Calculated properties

Compound; Symmetry; Case; observed; Method; Remark; Result
C4H4TlI3N2; P-1, No. 2; +1.5% uniaxial strain along [010]; -; rVV10; -; calculated energy band gap 1.41 eV
tellurium(IV) iodide (TeI4); I41/amd, No. 141; +1.5% uniaxial strain along [001]; -; PET-MAD-S 1.6+D3(BJ) (machine-learned potential); -; "elastic strain energy 0.470 meV per atom; uniaxial normal stress (compression negative) 0.237 GPa"
Ti4GaAlN2; P-6m2; -; -; optPBE-vdW; -; formation energy per atom -1.25 eV/atom
iron platinum (FePt); Pm-3m, No. 221; -; FePt (P4/mmm): formation enthalpy -45.9 kJ/mol (give or take 0.02); DFT-LDA; "not the ground state; doubtful: it includes the strain energy of another functional's geometry"; formation energy per atom 0.08 eV/atom
Hf2Sn3Se10; P-3m1, No. 164; on the lattice of Hf2Sn3S10; -; r²SCAN+D3(BJ); -; calculated smallest valence-to-conduction band gap at the same k-point 0.968 eV
Ti3NbCu2; P4/mmm, No. 123; -; -; GGA-PBEsol; -; average volume per atom 14.9 A^3/atom
CaCu4P2; R-3m; -; -; PET-MAD-S 1.6 (machine-learned potential); -; bulk modulus 93 GPa
V3W5; Im-3m, No. 229; -1.2% uniaxial strain along [111]; -; r2SCAN meta-GGA; doubtful; elastic strain energy 1.947 meV per atom
SbS2; C2/m, No. 12; -; -; rev-vdW-DF2; -; formation energy per atom -0.35 eV/atom
TaSi3C4; Amm2; at 3 GPa; -; r2SCAN meta-GGA; -; calculated energy band gap 0.00 eV
ReZrSe4; Cmmm, No. 65; on the lattice of ReTiSe4; -; r²SCAN+rVV10; -; calculated energy band gap 0.00 eV
Al2B2N3As; Imm2, No. 44; -; -; r²SCAN+rVV10; -; average volume per atom 12.5 A^3/atom